PBE+rVV10L run on HfZr₄C₂N₃ (space group Cm, no. 8) finished: average DOS within approximately ±0.4 eV of the Fermi level = 0.259 states/eV per atom
PBE+D3(BJ) run on LaBiO₂I₂ (space group P4mm, no. 99), two-dimensional structure, 1-layer-thick film (remark: doubtful) finished: valence band maximum below the vacuum level = 6.4 eV
rVV10 run on graphite (C) (space group P6₃/mmc, no. 194), Si_C (site 1 of 2), 1/36 substitution (remark: doubtful: the k-points may have missed a band edge, or a crossing of bands) finished: calculated largest Eg near the Fermi energy = 0.219 eV, calculated energy of the lowest unoccupied state relative to the highest occupied state = 0.219 eV [lab value: undoped C (graphite, P63/mmc): band gap 0.0 eV (0 K)]
DFT-PBEsol run on BaRh₂AsP (space group I4mm, no. 107), (1 0 0) slab, slab thickness = 4.0 Å finished: avg. NN distance rNN = 2.471 Å, film thickness t from the outermost nuclear positions = 3.266 Å, min. internuclear distance = 2.237 Å
DFT-PBE run on ZnCr₂O₄ (space group I4₁/amd, no. 141), neutral V_Cr, 28 atoms/cell finished: calculated largest Eg near the Fermi energy = 0.770 eV, calculated energy of the lowest unoccupied state relative to the highest occupied state = 0.000 eV
DFT-PBE run on InAl5N6 (space group Cm), Ga substituting for Al (site 4 of 5), 1 in 10 (remark: doubtful: it includes the strain energy of another functional's geometry) finished: substitutional energy = 1.8 eV
SevenNet-l3i5 (machine-learned potential) run on Ba₂SrTi₃O₉ (space group P4mm, no. 99), Ga_Ti (site 2 of 3), 1/6 substitution finished: substitutional energy = 5.6 eV
HSE06@PBE run on Pb₂SSe (space group R3̄m, no. 166), neutral V_S, 28 atoms/cell finished: calculated largest Eg near the Fermi energy = 0.488 eV, calculated energy of the lowest unoccupied state relative to the highest occupied state = 0.488 eV [lab value: undoped PbS0.5Se0.5 (alloy, Fm-3m): band gap 0.33 eV (300 K)]
DFT-PBEsol run on AgBi2S3Br (space group P21/m) finished: harmonic average of the effective mass of holes over crystal directions = 0.526 m_e, Hill-averaged shear modulus GH = 19.26 GPa, Hill-averaged Young's modulus = 51.94 GPa, ν (Hill average) = 0.348, polycrystalline longitudinal elastic wave velocity vl = 3.402 km s⁻¹
DFT (r2SCAN) run on Te (space group Pm3̄m, no. 221), (0 0 1) slab, slab thickness = 16.0 Å finished: average DOS within approximately ±0.2 eV of the Fermi level = 0.591 states/eV per atom
HSE06@PBE run on PbCdSeTe (space group R3m, no. 160), (112̄0) slab, slab thickness = 8.7 Å finished: valence band maximum below the vacuum level = 5.5 eV
PET-OMAD-S (machine-learned potential) run on In₂GaAs₃ (space group P3m1, no. 156), Si_As (site 2 of 6), 1/18 substitution finished: substitutional energy = 1.3 eV